CsKSiF6 in F-43m, +1.5% uniaxial strain along [110] by PET-OMAD-S (machine-learned potential) -> cell volume per atom 17.6 Å³ per atom
La3Ir8Ag in R3m, biaxially strained by +1.5% in the (0001) plane by DFT-PBEsol -> cell volume per atom 18.5 Å³ per atom
Sn4CuAu3 in P-3m1, biaxially strained by -2% in the (0001) plane by DFT-PBE -> cell volume per atom 22.1 Å³ per atom
calcium orthostannate (Ca2SnO4) in Pbam by MACE-MPA-0 (machine-learned potential) -> cell volume per atom 13.5 Å³ per atom; vs experiment: volume = 13.02 Å³/atom (diffraction)
GeSi3C4 in Cm, -2% biaxial strain in the (001) plane by GFN1-xTB (tight binding) -> cell volume per atom 11.5 Å³ per atom
NaLiB2F8 in Amm2, biaxially strained by -1% in the (010) plane by PET-MAD-S 1.6 (machine-learned potential) -> cell volume per atom 10.8 Å³ per atom
TiWO5 in Pmn21, at 5 GPa by PET-MAD-S 1.6 (machine-learned potential) -> cell volume per atom 12.7 Å³ per atom
ordered Cd0.1Zn0.9 in Amm2, biaxially strained by +0.75% in the (001) plane by SevenNet-0 (machine-learned potential) -> cell volume per atom 16.1 Å³ per atom
Hf4AlSiC2 in Pm, at 20 GPa by DFT-PBEsol -> cell volume per atom 13.9 Å³ per atom
cubic gallium nitride by DFT (r2SCAN) -> cell volume per atom 11.4 Å³ per atom; vs experiment: GaN (P63mc): volume = 11.52 Å³/atom (diffraction)
Fe6CoPdNi2 in P4mm by PET-OMat-S (machine-learned potential) -> cell volume per atom 12.0 Å³ per atom
Cd3SSeTe in Cc by DFT-PBEsol -> cell volume per atom 28.8 Å³ per atom